Q: What does PBEsol give for CeScSi (I4/mmm) (-2% biaxial strain in the (001) plane)?
A: The min. optical phonon freq. at Γ (imag. as negative) is 62.83 cm^-1.

Q: What does PBEsol give for zircon-type ZrSiO₄?
A: The mean atomic volume is 10.9 A^3/atom.
Experiment gives ZrSiO4 (I41/amd) a volume of 10.95 Å³/atom (diffraction).

Q: What does PBEsol give for Zr6N2O (P-31m)?
A: The resistivity ρ at 300 K is 68.1 μΩ·cm.

Task: estimate the r2SCAN+rVV10 result for AlSnTe3 (P-31m) (-2% biaxial strain in the (0001) plane).
Answer: calculated VBM–CBM gap 0.88 eV